First-principles data

| Formula | Symmetry | Case | Method | Remark | Result | experiment |
|---|---|---|---|---|---|---|
| PtHfS3Se | Pm | 2D sheet, 1 ML | HSE03 | doubtful | electron affinity χ 5.0 eV | - |
| tantalum germanide (TaGe2) | P3_212 | - | HSE12s | - | D(E) averaged from about 0.4 eV below to about 0.4 eV above EF 0.271 states/eV per atom | - |
| intermetallic PdAu4Al | Amm2 | silver atom occupying a palladium lattice site, substituted fraction x = 1/6 | DFT-r2SCAN | - | a 4.142 Å; b 4.000 Å; length of lattice vector c 12.01 Å; ⟨dNN⟩ (dopant site, 12-fold coordination) 2.883 Å; volumetric strain based on volume per atom 0.590 % | - |
| intermetallic Ta3WMo4 | P4/mmm | - | DFT-PBEsol | - | D(E) averaged from about 0.4 eV below to about 0.4 eV above EF 0.557 states/eV per atom | - |
| GeS2 | P4_2/nmc | carbon atom occupying a germanium lattice site, substituted fraction x = 1/8 | DFT (LDA) | - | calculated largest spacing between adjacent energy levels near the Fermi level 0.265 eV; calculated energy gap between occupied and unoccupied states 0.265 eV | undoped GeS2 (amorphous): optical gap = 3.07 eV (298 K, Tauc gap) |
| Mg4In2N | I41/amd | neutral In vacancy, 28-atom cell, from the pure elements | SevenNet-l3i5 (machine-learned potential) | - | energy of formation 0.6 eV | - |
| molybdenum platinum nitride (MoPt15N32) | R-3 | - | PBEsol+DMFT | - | largest persistent d-electron local moment in the paramagnet 1.949 μ_B; maximum short-time (τ = 0) d-shell moment 2.353 μ_B | - |
| sodium silver chloride (Na4AgCl5) | C2/m | selenium atom occupying a chlorine lattice site (site 2 of 3), substituted fraction x = 1/15 | DFT-HSE06 | - | calculated largest spacing between adjacent energy levels near the Fermi level 2.236 eV; calculated energy gap between occupied and unoccupied states 1.614 eV; total spin moment per cell 1 μ_B; largest single-site spin moment (m_max) 0.516 μ_B | - |
| AlCdSbS | R3m | (11-20) face, 4.3-Å-thick slab | PBEsol+D3(BJ) | - | E_vac − E_VBM 5.5 eV | - |
| intermetallic Ti2Rh | I4/mmm | manganese atom occupying a titanium lattice site, substituted fraction x = 1/18 | SevenNet-l3i5 (machine-learned potential) | - | substitutional energy 0.7 eV | - |
| intermetallic NpAl4 | Imma | - | SOGGA | not the ground state | magnetization M 0.8 μB/atom | - |
| MoSSe | Pnnm | bromine atom occupying a selenium lattice site, substituted fraction x = 1/8 | LC-ωPBE | doubtful | calculated largest spacing between adjacent energy levels near the Fermi level 4.267 eV | MoSSe (P3m1): band gap = 1.96 eV (film, 1 layer, 13 K, scanning tunnelling spectroscopy) |
| SnHf2S5Te | P3m1 | neutral sulfur vacancy defect (site 3 of 5), simulation box of 36 atoms | rev-vdW-DF2 | - | D(E) averaged from about 0.4 eV below to about 0.4 eV above EF 0.262 states/eV per atom | - |
| intermetallic Fe15Pd | Pm-3m | neutral iron vacancy defect (site 1 of 4), simulation box of 32 atoms | DFT-r2SCAN | - | mean outward relaxation of the nearest neighbours around the defect -0.129 Å; maximum host-atom displacement 0.129 Å | - |
| intermetallic BaMgGa3 | - | film, in (100) orientation,, about 14 Å thick, with indium in place of the outermost gallium | HISS | - | work function 3.8 eV | - |
| Sr3Cu2Ga7 | C2/m | - | PET-OMAD-S (machine-learned potential) | - | bulk elastic modulus 56 GPa | - |
| AlIn3P2Sb2 | Fmm2 | neutral aluminum self-interstitial, relative to the pure elements, supercell of 32 atoms | DFT-r2SCAN | - | energy of formation 2.3 eV | - |
| ScPdCuSn | F-43m | (110) surface, 4.5 Å film | HSEsol | doubtful: it includes the strain energy of another functional's geometry | surface energy γ 1.4 J m⁻² | - |
| ZrNbW4Cr2N4 | I4mm | - | DFT-r2SCAN | - | ΔHf -0.6 eV/atom | - |
| magnesium ruthenium oxide (MgRuO4) | Pnc2 | neutral ruthenium on the magnesium site, simulation box of 24 atoms | DFT-r2SCAN | - | mean outward relaxation of the nearest neighbours around the defect -0.109 Å; maximum host-atom displacement 0.149 Å | - |
| nickel silicide (Ni2Si) | Pmmn | (010) face, 7.5-Å-thick slab | HSEsol | - | calculated bandgap energy 0.0 eV | bulk Ni2Si (Pnma): band gap = 0 eV (metallic, no gap) |
| Ga4NAsPSb | C2 | - | DFT-PBEsol | - | mixing energy relative to Ga4NAs2Sb and Ga4NP2Sb in the I-42m structure 0.165 meV/atom | - |
| intermetallic MgHf3Pd4 | P4/mmm | neutral hafnium vacancy defect (site 3 of 3), simulation box of 32 atoms | MGGAC | - | D(E) averaged from about 0.4 eV below to about 0.4 eV above EF 0.700 states/eV per atom | - |
| niobium boride (Nb3B2) | P4/mbm | (101) face, 8.7-Å-thick slab | DFT-HSE06 | - | calculated bandgap energy 0.0 eV | bulk Nb3B2 (P4/mbm): band gap = 0 eV (metallic, no gap) |